Simulation summary

hybrid DFT (HSE06) gives MnIn2O4 in Fd-3m a size of the largest magnetic moment inside any manganese atomic sphere of 4.16 μB.
hybrid DFT (HSE06) gives RePO5 in C2/c a size of the largest magnetic moment inside any rhenium atomic sphere of 0.56 μB and a size of the largest magnetic moment inside any oxygen atomic sphere of 0.11 μB.
hybrid DFT (HSE06) gives orthorhombic CrSn<sub>2</sub>F<sub>11</sub> in Iba2 a size of the largest magnetic moment inside any chromium atomic sphere of 2.43 μB.
hybrid DFT (HSE06) predicts that Rb4CuZn3F12 in I4/mmm has a size of the largest magnetic moment inside any copper atomic sphere of 0.83 μB.
hybrid DFT (HSE06) predicts that orthorhombic MnCr<sub>2</sub>WO<sub>8</sub> in Cmmm has a size of the largest magnetic moment inside any manganese atomic sphere of 2.62 μB and a size of the largest magnetic moment inside any chromium atomic sphere of 2.36 μB.
hybrid DFT (HSE06) gives rhombohedral NaCeIn<sub>2</sub>I<sub>6</sub> in R3 a size of the largest magnetic moment inside any cerium atomic sphere of 1.01 μB.
hybrid DFT (HSE06) predicts that trigonal Tl<sub>2</sub>MnTeO<sub>6</sub> in P-31c has a size of the largest magnetic moment inside any manganese atomic sphere of 2.64 μB.
hybrid DFT (HSE06) predicts that orthorhombic CaCrF<sub>5</sub> in Immm has a size of the largest magnetic moment inside any chromium atomic sphere of 2.40 μB.
hybrid DFT (HSE06) gives rhombohedral Rb<sub>2</sub>CoPdCl<sub>6</sub> in R-3m a size of the largest magnetic moment inside any cobalt atomic sphere of 2.59 μB and a size of the largest magnetic moment inside any palladium atomic sphere of 1.25 μB.
hybrid DFT (HSE06) predicts that hexagonal TiSnS<sub>2</sub> in P6<sub>3</sub>/mmc has a size of the largest magnetic moment inside any titanium atomic sphere of 0.56 μB.
hybrid DFT (HSE06) gives BaAg(SeO3)2 in C2/c a size of the largest magnetic moment inside any silver atomic sphere of 0.49 μB and a size of the largest magnetic moment inside any oxygen atomic sphere of 0.11 μB.
hybrid DFT (HSE06) gives triclinic AgPd(SO<sub>4</sub>)<sub>2</sub> in P-1 a size of the largest magnetic moment inside any palladium atomic sphere of 0.63 μB.
hybrid DFT (HSE06) gives CoCu2HoO7Ra2 in Pmmm, orthorhombic (remark: 4f moments left out) a size of the largest magnetic moment inside any cobalt atomic sphere of 1.69 μB and a size of the largest magnetic moment inside any copper atomic sphere of 0.67 μB.
hybrid DFT (HSE06) predicts that monoclinic NiTe<sub>2</sub>Se<sub>2</sub> in C2/m has a size of the largest magnetic moment inside any nickel atomic sphere of 0.81 μB.
hybrid DFT (HSE06) predicts that Li5Fe5Si7O24 in P1 has a size of the largest magnetic moment inside any iron atomic sphere of 3.82 μB and a size of the largest magnetic moment inside any oxygen atomic sphere of 0.14 μB.
hybrid DFT (HSE06) predicts that orthorhombic InAl<sub>4</sub>Se<sub>7</sub> in Pmn2<sub>1</sub> has a size of the largest magnetic moment inside any indium atomic sphere of 0.23 μB.
hybrid DFT (HSE06) predicts that triclinic AgIrO<sub>3</sub> in P-1 has a size of the largest magnetic moment inside any iridium atomic sphere of 0.74 μB and a size of the largest magnetic moment inside any oxygen atomic sphere of 0.31 μB.
hybrid DFT (HSE06) gives monoclinic Al<sub>2</sub>RhBr<sub>8</sub> in C2/m a size of the largest magnetic moment inside any rhodium atomic sphere of 0.76 μB.
hybrid DFT (HSE06) gives K2WCl4F2 in C2/m a size of the largest magnetic moment inside any tungsten atomic sphere of 0.85 μB.
hybrid DFT (HSE06) gives cubic YCu<sub>6</sub>O<sub>8</sub>Br in Fm-3m a size of the largest magnetic moment inside any copper atomic sphere of 0.72 μB.
hybrid DFT (HSE06) gives monoclinic MnBr<sub>4</sub> in P2/c a size of the largest magnetic moment inside any manganese atomic sphere of 3.58 μB and a size of the largest magnetic moment inside any bromine atomic sphere of 0.16 μB.
hybrid DFT (HSE06) gives monoclinic Cu<sub>3</sub>CrF<sub>8</sub> in C2 a size of the largest magnetic moment inside any chromium atomic sphere of 2.41 μB and a size of the largest magnetic moment inside any copper atomic sphere of 0.81 μB.
hybrid DFT (HSE06) predicts that HgMnCl4 in R-3m has a size of the largest magnetic moment inside any manganese atomic sphere of 4.53 μB.
hybrid DFT (HSE06) gives BiFeO3 in C2/c a size of the largest magnetic moment inside any iron atomic sphere of 3.99 μB. In the lab, BiFeO3 (perovskite, R3c) shows an ordered moment of 3.7 μB (for Fe, neutron diffraction).
hybrid DFT (HSE06) gives tetragonal AlCrTiO<sub>6</sub> in P4<sub>2</sub>nm a size of the largest magnetic moment inside any chromium atomic sphere of 1.06 μB.
hybrid DFT (HSE06) predicts that monoclinic ZnZr<sub>2</sub>F<sub>11</sub> in C2/c has a size of the largest magnetic moment inside any fluorine atomic sphere of 0.44 μB.
hybrid DFT (HSE06) predicts that triclinic LaTi<sub>4</sub>(PO<sub>4</sub>)<sub>6</sub> in P1 has a size of the largest magnetic moment inside any titanium atomic sphere of 0.69 μB.
hybrid DFT (HSE06) gives monoclinic RhAs<sub>2</sub>O<sub>6</sub> in C2/m a size of the largest magnetic moment inside any rhodium atomic sphere of 0.72 μB.
hybrid DFT (HSE06) gives monoclinic C<sub>8</sub>H<sub>2</sub>Cu<sub>2</sub>N<sub>12</sub>O in C2/c a size of the largest magnetic moment inside any copper atomic sphere of 0.79 μB.
hybrid DFT (HSE06) predicts that T′-Pr<sub>2</sub>CuO<sub>4</sub> (remark: 4f moments left out) has a size of the largest magnetic moment inside any copper atomic sphere of 0.66 μB. In experiments on it, the ordered moment is 0.45 μB (single crystal, for Cu, 20 K, single-crystal neutron diffraction).
hybrid DFT (HSE06) gives rhombohedral La<sub>2</sub>CoFeO<sub>6</sub> in R-3 a size of the largest magnetic moment inside any iron atomic sphere of 3.97 μB and a size of the largest magnetic moment inside any cobalt atomic sphere of 0.16 μB.
hybrid DFT (HSE06) predicts that monoclinic LiMnInBr<sub>4</sub> in P2<sub>1</sub>/m has a size of the largest magnetic moment inside any manganese atomic sphere of 4.43 μB.